First-principles data

With r²SCAN, we obtain for Ge2Si3C3Sn2 [R3m] a density of states N(E) averaged over approximately E_F ± 0.2 eV of 0.161 states/eV per atom. With LDA, we obtain for In2AlNAs2 [P3m1] (at 4.5 GPa) a density of states N(E) averaged over approximately E_F ± 0.2 eV of 0.170 states/eV per atom. Calculations on MnHg2Ga2 [Fmmm] (-1.2% biaxial strain in the (001) plane) with PBEsol (remark: not the ground state) yield a density of states N(E) averaged over approximately E_F ± 0.2 eV of 0.526 states/eV per atom, a degree of spin polarisation around E_F of -88.66 %, a maximum atom-resolved spin moment of 1.251 μB, an E(ε) − E(0) of 3.472 meV atom⁻¹ and a mean biaxial stress (tension positive) of -2.296 GPa. Calculations on PdZnAl4 [I422] (+2.4% biaxial strain in the (100) plane, other dimensions held) with LDA yield a density of states N(E) averaged over approximately E_F ± 0.2 eV of 0.382 states/eV per atom. Calculations on ordered W0.5Mo0.5 [Cmmm] (+2% biaxial strain in the (001) plane) with LDA (remark: doubtful: the k-mesh, or the interpolation on it, may be too coarse) yield a density of states N(E) averaged over approximately E_F ± 0.2 eV of 0.540 states/eV per atom. With r²SCAN, we obtain for NbC (niobium monocarbide) [P-6m2] a density of states N(E) averaged over approximately E_F ± 0.2 eV of 0.784 states/eV per atom. Calculations on BaCaW2S6 [P4/mmm] with PBEsol (remark: doubtful) yield a density of states N(E) averaged over approximately E_F ± 0.2 eV of 0.324 states/eV per atom. Calculations on a nanosheet of VSn2PtS8 (-1.6% biaxial strain in its plane) with PBEsol yield a density of states N(E) averaged over approximately E_F ± 0.2 eV of 0.256 states/eV per atom, a degree of spin polarisation around E_F of 99.73 %, a maximum atom-resolved spin moment of 1.179 μB, an E(ε) − E(0) of 5.464 meV atom⁻¹ and a mean in-plane 2D stress (positive = tensile) of -1.523 N/m. Calculations on SrCo2P2 [I4/mmm] (+1.6% uniaxial strain along [001], other dimensions held) with PBEsol yield a density of states N(E) averaged over approximately E_F ± 0.2 eV of 0.761 states/eV per atom, a degree of spin polarisation around E_F of 29.58 %, a maximum atom-resolved spin moment of 0.302 μB and an E(ε) − E(0) of 1.211 meV atom⁻¹. With LDA, we obtain for CoCu2Al3 [P4/mmm] a density of states N(E) averaged over approximately E_F ± 0.2 eV of 0.431 states/eV per atom and a maximum atom-resolved spin moment of 0.000 μB. Calculations on ZrTa2 [I4/mmm] (+3% uniaxial strain along [001], other dimensions held) with rSCAN yield a density of states N(E) averaged over approximately E_F ± 0.2 eV of 1.194 states/eV per atom. With PBE, we obtain for MnFeAl2 [P4/mmm] (-0.5% uniaxial strain along [100]) a density of states N(E) averaged over approximately E_F ± 0.2 eV of 0.774 states/eV per atom, an average band velocity magnitude at E_F of 2.702 10⁵ m/s, a degree of spin polarisation around E_F of -59.91 % and a maximum atom-resolved spin moment of 2.234 μB. With LDA, we obtain for CuHgI4 [P-4m2] a density of states N(E) averaged over approximately E_F ± 0.2 eV of 0.734 states/eV per atom. Calculations on rock-salt TiN [Fm-3m] (+2.4% biaxial strain in the (111) plane) with SCAN yield a density of states N(E) averaged over approximately E_F ± 0.2 eV of 0.414 states/eV per atom and an average band velocity magnitude at E_F of 7.123 10⁵ m/s. With TPSS, we obtain for SnNiPF [P4/mmm] (at 8 GPa) a density of states N(E) averaged over approximately E_F ± 0.2 eV of 0.869 states/eV per atom, an average band velocity magnitude at E_F of 2.532 10⁵ m/s, a degree of spin polarisation around E_F of -79.47 % and a maximum atom-resolved spin moment of 0.697 μB. With PBE, we obtain for NbWCO [P3m1] a density of states N(E) averaged over approximately E_F ± 0.2 eV of 0.857 states/eV per atom, an average band velocity magnitude at E_F of 1.975 10⁵ m/s, an elastic tensor component C11 of 270.0 GPa, an elastic tensor component C12 of 162.6 GPa, an elastic tensor component C13 of 186.1 GPa and an elastic tensor component C33 of 525.3 GPa. With GFN1-xTB (tight binding), we obtain for TiMoS3 [P21/m] (remark: doubtful: it relaxed to a cell whose proportions differ from the given one's by over 8%) a density of states N(E) averaged over approximately E_F ± 0.2 eV of 2.180 states/eV per atom. Calculations on Ru2NiSi6 [Immm] with LDA yield a density of states N(E) averaged over approximately E_F ± 0.2 eV of 0.357 states/eV per atom. Calculations on ordered Sn0.5Ge0.5 [R-3m] (+1% biaxial strain in the (0001) plane) with LDA yield a density of states N(E) averaged over approximately E_F ± 0.2 eV of 0.143 states/eV per atom, an E(ε) − E(0) of 1.908 meV atom⁻¹ and a mean biaxial stress (tension positive) of 1.058 GPa. With LAK, we obtain for ZrTi2Nb2N5 [R3m] (remark: doubtful: the k-mesh, or the interpolation on it, may be too coarse) a density of states N(E) averaged over approximately E_F ± 0.2 eV of 0.428 states/eV per atom. With optB86b-vdW, we obtain for Cd3P2 (cadmium phosphide) [Pn-3m] (remark: doubtful) a density of states N(E) averaged over approximately E_F ± 0.2 eV of 0.096 states/eV per atom. With LDA, we obtain for TaVS5 [I4mm] a density of states N(E) averaged over approximately E_F ± 0.2 eV of 0.589 states/eV per atom. Calculations on FeCoF2Cl2 [Cmmm] with PBEsol yield a density of states N(E) averaged over approximately E_F ± 0.2 eV of 1.319 states/eV per atom, a degree of spin polarisation around E_F of 21.40 % and a maximum atom-resolved spin moment of 3.540 μB. With LDA, we obtain for ordered Hf0.5Ti0.5Si [P21/m] (+1.6% biaxial strain in the (001) plane) a density of states N(E) averaged over approximately E_F ± 0.2 eV of 0.280 states/eV per atom. Calculations on HfWN2 [P-6m2] with r²SCAN yield a density of states N(E) averaged over approximately E_F ± 0.2 eV of 0.116 states/eV per atom, a Hill shear modulus of 208.9 GPa, a Young's modulus (Voigt–Reuss–Hill average) of 513.3 GPa, an elastic tensor component C11 of 603.7 GPa, an elastic tensor component C12 of 184.1 GPa and an elastic tensor component C13 of 155.6 GPa. With PBE, we obtain for HfZr2TiN4 [Imm2] a density of states N(E) averaged over approximately E_F ± 0.2 eV of 0.292 states/eV per atom. With LDA, we obtain for CoNi3 [R-3m] (-1% uniaxial strain along [0001]) a density of states N(E) averaged over approximately E_F ± 0.2 eV of 1.279 states/eV per atom, an average band velocity magnitude at E_F of 2.801 10⁵ m/s, a degree of spin polarisation around E_F of -72.48 % and a maximum atom-resolved spin moment of 1.566 μB. Experiment gives unstrained CoNi3 (alloy, Fm-3m) an ordered moment of 1.9 μB (for Co, neutron diffuse scattering). Calculations on BaCaIr2O6 [P4/mmm] (at 3 GPa) with r²SCAN yield a density of states N(E) averaged over approximately E_F ± 0.2 eV of 0.512 states/eV per atom. With vdW-DF-cx, we obtain for NiAs-type molybdenum mononitride [P63/mmc] (+2% uniaxial strain along [11-20]) a density of states N(E) averaged over approximately E_F ± 0.2 eV of 0.472 states/eV per atom and an average band velocity magnitude at E_F of 6.844 10⁵ m/s. With r²SCAN, we obtain for ordered Sn0.5Ge0.25Si0.25 [Pmm2] (-1% biaxial strain in the (001) plane) (remark: doubtful) a density of states N(E) averaged over approximately E_F ± 0.2 eV of 0.030 states/eV per atom. Calculations on a nanosheet of Ta2Nb2OSe7 with LDA yield a density of states N(E) averaged over approximately E_F ± 0.2 eV of 0.466 states/eV per atom. With PBE, we obtain for InBiSb2 [P-4m2] (on the lattice of InAuSb2) a density of states N(E) averaged over approximately E_F ± 0.2 eV of 0.285 states/eV per atom and an average band velocity magnitude at E_F of 4.877 10⁵ m/s.